Hf5Te4 in I4/m by r2SCAN meta-GGA → E_form -0.72 eV per atom
Li-Mg-Sn compound Li5MgSn2 in I-42d by r2SCAN meta-GGA → E_form -0.42 eV per atom
C40 NbSi2 in P6222 by r2SCAN+rVV10 → E_form -0.56 eV per atom [experimental value: formation enthalpy -161 kJ/mol (give or take 0.017, at 298 K)]
ThSnTe (thorium tin telluride) in I4/mmm by r2SCAN+rVV10 → E_form -1.16 eV per atom
K4Br3Cl in Pm-3m by r2SCAN+rVV10 → E_form -2.05 eV per atom
ZrCuSiAs in P4/nmm by r2SCAN meta-GGA → E_form -0.68 eV per atom
Cs-Cd-Pb-Bi compound Cs2Cd3PbBi4 in P-4m2 by r2SCAN meta-GGA → E_form -0.28 eV per atom
cubic perovskite BaSiO3 by HSE06 hybrid DFT → E_form -2.56 eV per atom [experimental value: BaSiO3 (P212121): formation enthalpy -1623.6 kJ/mol (298 K)]
ScN (scandium nitride) in P63/mmc by r2SCAN meta-GGA → E_form -2.09 eV per atom [experimental value: ScN (Fm-3m): formation enthalpy -284.5 kJ/mol (single crystal, 298 K)]
K2Ag2BH4 in R3m by r2SCAN+rVV10 → E_form -0.23 eV per atom
LiSrP (lithium strontium phosphide) in P63/mmc by r2SCAN meta-GGA → E_form -1.16 eV per atom
Bi4GeTe6S in P-3m1 by HSE06+D3 → E_form -0.25 eV per atom
Cu3TaTe2Se2 in Cmm2 by r2SCAN meta-GGA → E_form -0.46 eV per atom
Th4NbMoC4 (thorium niobium molybdenum carbide) in Cm by r2SCAN meta-GGA → E_form -0.33 eV per atom
BPS4 in I222 by rev-vdW-DF2 → E_form -0.30 eV per atom
2H-WTe2 in P63/mmc by r2SCAN+D4 → E_form -0.09 eV per atom [experimental value: WTe2 (Pmn21): formation enthalpy -38 kJ/mol, or -0.131 eV/atom (single crystal, 298.15 K, fluorine combustion calorimetry)]